DFT results

* rhombohedral CsClF6 in R-3: HSE06 hybrid DFT calculated bandgap 4.59 eV
* orthorhombic gallium niobate in P21212: GW (G0W0@r2SCAN) calculated bandgap 3.58 eV
* tetragonal LuNa2GaS4 in I-4, in the unit cell of LuAg2GaS4: HSE06 hybrid DFT calculated bandgap 4.14 eV
* PbHg4Se5 in Imm2, on the lattice of PbHg4S5: HSE06 hybrid DFT (remark: doubtful: a control may not isolate what it is meant to, or may not be quite as described) calculated bandgap 1.39 eV
* tetragonal ordered Sn0.5Ge0.5InN2 in I-42m: GGA-PBEsol calculated bandgap 0.00 eV
* tetragonal fluorine in I4/m, at a pressure of 2 GPa: HSE06+D3(BJ) calculated bandgap 6.59 eV
* SnPb3Cl8 in Cm: HSE06 hybrid DFT calculated bandgap 3.87 eV
* monoclinic ordered Rb0.5K0.5SbS2 in C2, (001) biaxial strain, ε = -0.8%: GGA-PBEsol calculated bandgap 1.48 eV
* Hg6SeTe5 in P-4m2: GGA-PBEsol calculated bandgap 0.00 eV
* MoAlSb in I4mm: r2SCAN+D3(BJ)+SOC calculated bandgap 0.00 eV
* tetragonal ordered AlP0.5As0.5 in P-4m2, at a pressure of 4 GPa: DFT-LDA calculated bandgap 1.01 eV
* kotulskite (palladium monotelluride), under biaxial strain of +1% in the (0001) plane, other dimensions fixed: HSE06 hybrid DFT calculated bandgap 0.00 eV [expt.: unstrained PdTe (P63/mmc): band gap = 0 eV (a metal, no gap)]